Computed values

Within r²SCAN+rVV10, Ca2HgSb (space group Amm2) is found to have a reflectance (λ = 450 nm) of 40 %, a reflectance (λ = 550 nm) of 46 %, a reflectance (λ = 633 nm) of 42 % and a reflectance (λ = 650 nm) of 41 %. KSnH3 (space group P21/m) was studied in hybrid DFT (HSE06), where its calculated electronic band gap equals 2.6 eV. Within DFT (r2SCAN), SrAuF6 (space group P-1) is found to have an electron effective mass for density of states calculations of 21 m₀, an effective density of states in the conduction band at room temperature of 2.5e+21 cm^-3, an E(next same-spin CB) − E(lowest CB) of 0.14 eV, an effective hole mass of 12 m₀, a valence band DOS mass of 17 m₀ and a valence-band effective DOS at room temperature of 1.7e+21 cm^-3. MoFe4 (space group I4/m) was studied in DFT (r2SCAN), where its smallest iron–iron separation d_min equals 2.49 Å and its nearest-neighbour bond length d(Mo–Fe) equals 2.56 Å. Rb5SbO5 (space group C2/c) was studied in DFT (r2SCAN), where its occupation n_4p per Rb atom equals 5.9, its mean energy of the filled rubidium 4p states measured from the valence band edge equals -10.40 eV, its occupation n_5s per Sb atom equals 0.7, its mean energy of the filled antimony 5s states measured from the valence band edge equals -6.64 eV, its occupation n_5p per Sb atom equals 1.2 and its mean energy of the filled antimony 5p states measured from the valence band edge equals -3.26 eV. PKU-5 (Al4B6O15) was studied in DFT (r2SCAN), where its B/G ratio equals 1.41, its longitudinal elastic wave velocity (v_l) equals 8.86 km s⁻¹, its transverse sound velocity equals 5.35 km s⁻¹, its average speed of sound equals 5.92 km s⁻¹, its T_D equals 824 K and its minimum lattice thermal conductivity κ_min equals 2.4 W m-1 K-1. Nb4FeSi (space group P4/mcc) was studied in DFT (r2SCAN), where its atomic volume equals 16 Å³ per atom. Sr2Pd3Zn2 (space group C2/m) was studied in DFT (r2SCAN), where its Sr 4d projected DOS at the Fermi level (states/eV per Sr atom) equals 0.51, its Pd 4d projected DOS at the Fermi level (states/eV per Pd atom) equals 0.16 and its Zn 3d projected DOS at the Fermi level (states/eV per Zn atom) equals 0.009. Within DFT (r2SCAN), B2 RuAl (space group Pm-3m) is found to have an incompressibility of 223 GPa. In the lab, it shows a bulk modulus of 208 GPa (polycrystal, experimental column of Table 8). ZnS2O6·6H2O (space group P-1) was studied in r²SCAN+rVV10 shifted to the HSE06 gap, where its energy at which direct absorption first reaches 1 per micrometre equals 7.36 eV, its calculated onset energy in excess of the band gap E_g equals 0.17 eV, its energy at which direct absorption first reaches 10 per micrometre equals 7.50 eV, its α_dir(589 nm) equals 0.00 per μm and its limiting efficiency of a 0.5-micrometre-thick solar cell based on the direct absorption spectrum equals 0.0 %. Nd3NiAlS7 (space group P63) was studied in DFT (r2SCAN), where its net magnetisation without the 4f contribution equals 0.00 μB per formula unit. ScIrCuIn (space group F-43m) was studied in DFT (r2SCAN), where its occupation n_5s per In atom equals 1.2, its indium 5s band centre (filled states only, Fermi level at zero) equals -6.70 eV, its occupation n_5p per In atom equals 2.6 and its indium 5p band centre (filled states only, Fermi level at zero) equals -3.46 eV. Within DFT (r2SCAN), PoO(SeO3) (space group Ima2) is found to have a conduction-band effective mass of 0.47 m₀. Within DFT (r2SCAN), Sr2Au4InSn3 (space group P-4m2) is found to have a size of the In NMR quadrupolar coupling C_Q of 124 MHz and a maximum indium nuclear quadrupole resonance (NQR) frequency of 20.7 MHz. CaMg2Au4 (space group I4/mmm) was studied in DFT (r2SCAN), where its V_zz(Ca) equals 1.41 ×10²¹ V/m², its (V_xx − V_yy)/V_zz at the Ca site equals 0.00, its size of the Ca NMR quadrupolar coupling C_Q equals 1.39 MHz, its maximum calcium nuclear quadrupole resonance (NQR) frequency equals 0.298 MHz, its V_zz(Mg) equals -0.29 ×10²¹ V/m² and its (V_xx − V_yy)/V_zz at the Mg site equals 0.00. Within DFT (r2SCAN), Sr2Al3Sn (space group R-3m) is found to have an interband part of Im ε(ω) at a photon energy of 0.5 eV of 48, an interband part of Im ε(ω) at a photon energy of 0.75 eV of 45, an interband part of Im ε(ω) at a photon energy of 1 eV of 40, an interband part of Im ε(ω) at a photon energy of 1.25 eV of 39, an interband part of Im ε(ω) at a photon energy of 1.5 eV of 32 and an interband part of Im ε(ω) at a photon energy of 2 eV of 17.